Calculated properties

Calculations on a two-dimensional crystal of SnSe (tin selenide) (both in-plane lattice constants changed by +1.5%) with r²SCAN (remark: doubtful: it relaxed to a cell whose proportions differ from the given one's by over 8%) yield an IP of 4.90 eV.
Calculations on SrHfSb6 (Cm) (at 1.5 GPa) with PBE yield a maximum first-shell bond length around hafnium of 3.284 angstrom and a volumetric change of -3.803 %.
Calculations on cubic perovskite CsCaF₃ (Pm-3m) with MACE-MPA-0 (machine-learned potential) yield an atomic volume of 19.4 A^3/atom.
Calculations on cubic LaAlO3 (Pm-3m) (+0.8% biaxial strain in the (001) plane) with LDA yield an atomic volume of 10.6 A^3/atom. In experiments on unstrained LaAlO3 (Pm-3m), the volume is 11.08 Å³/atom (diffraction).